Simulation summary

Compound; Space group; Case; Functional; Cell volume per atom [Å³ per atom]; measured
Sr4GeS5; I4; at 2 GPa; optB88-vdW; 26; -
MgScNO; P4/mmm; -; LDA; 10; -
AlB4N5; I-4; +4.5% biaxial strain in the (001) plane; TM; 7; -
V4CrMo3 intermetallic; Fmmm; -; PBEsol; 14; -
FePt2Ni intermetallic; P4/mmm; -2.25% uniaxial deformation along [001]; PBEsol; 13; -
MgPb4Se5; Immm; -; r2SCAN; 28; -
4H-zinc(II) sulfide; -; -; r2SCAN; 20; volume 19.81 Å³/atom (4-layer polytype, diffraction)
MoRh6Si (molybdenum rhodium silicide); P4/mmm; -; PBEsol; 13; -
Y2In2S (yttrium indium sulfide); R-3m; -; vdW-DF2; 29; -
Na2LiO3 (sodium lithium oxide); Cm; -; PBEsol; 13; -
HfRuIrTl intermetallic; F-43m; -; PBEsol; 17; -
AgAuGa2Se4 (silver gold gallium selenide); P2/m; -; MACE-MPA-0+D3(BJ) (machine-learned potential); 29; -
VSi2 (vanadium disilicide); Fddd; -; HSE06; 12; VSi2 (P6422): volume 12.82 Å³/atom (diffraction)
Cd3Zn2S4Se; R3m; -1% uniaxial strain along [11-20]; PBE0+SOC; 24; -
Hf2BiN (hafnium bismuth nitride); P63/mmc; -; HSE06; 17; -
Ni4Ag intermetallic; C2/m; -; SevenNet-0 (machine-learned potential); 12; -